Calculated properties

With r2SCAN meta-GGA, we obtain for a (11-20)-oriented MnO6PbTe surface in P312, trigonal (10.2 Å thick film) (remark: not the ground state) a calculated band gap of 1.37 eV.
With r2SCAN+SOC, we obtain for a (10-11)-oriented AuRh2Y4 surface in R-3m, rhombohedral (12.4 Å thick film) a calculated band gap of 0.00 eV.
With r2SCAN meta-GGA, we obtain for a (001)-oriented F8SiSr2 surface in C2/m, monoclinic (13.1 Å thick film) (remark: doubtful) a calculated band gap of 6.26 eV.
With GW (G₀W₀@PBEsol), we obtain for BaZnOS in Cmc21 a calculated band gap of 3.57 eV. Experimentally, BaZnOS (Cmcm) has a band gap of 3.9 eV (powder, diffuse reflectance).
Calculations on C5Mo2Ta4 in C2, monoclinic with DFT (PBEsol) yield a calculated band gap of 0.00 eV.
Calculations on AgCd2Ce in Fm-3m, cubic with MVS yield a calculated band gap of 0.00 eV.
With DFT (PBEsol), we obtain for a (100)-oriented SnTi5 surface in Cmmm, orthorhombic (4.0 Å thick film) a calculated band gap of 0.00 eV.
With HISS, we obtain for C4FeSc3 in Immm, orthorhombic a calculated band gap of 0.00 eV. When C4FeSc3 (Immm) is measured, the band gap is 0 eV (a metal, no gap).
Calculations on a (110)-oriented film of AuCaLaPd (about 10 Å thick, with silver in place of the outermost gold) with r2SCAN meta-GGA yield a calculated band gap of 0.00 eV.
With HSE12, we obtain for Cu2MgS2Se2Si in Fmm2, orthorhombic a calculated band gap of 2.83 eV.
With HSE06 hybrid DFT, we obtain for Ba4SrAu in P21/m a calculated band gap of 0.00 eV.
With HSE12, we obtain for a (10-10)-oriented B3Ir2 surface in P6_3/mmc, hexagonal (5.4 Å thick film) a calculated band gap of 0.00 eV.
Calculations on a (11-20)-oriented CuGePSe surface in R3m, rhombohedral (13.4 Å thick film) with HSE06 hybrid DFT (remark: doubtful) yield a calculated band gap of 0.41 eV.
Calculations on a (11-20)-oriented IrRu surface in P-6m2, hexagonal (6.8 Å thick film) with HSE12s yield a calculated band gap of 0.00 eV.
With HSE06 hybrid DFT, we obtain for Heusler CeCu2In a calculated band gap of 0.00 eV. Experiment gives it a band gap of 0 eV (cubic Heusler type, a metal, no gap).
With HSE06 hybrid DFT, we obtain for Ge3Ru2 in P-4c2, tetragonal a calculated band gap of 0.89 eV. In the lab, Ge3Ru2 (P-4c2) shows a band gap of 0.34 eV (tetragonal (high-temperature), high-temperature phase, from resistivity, resistivity vs temperature).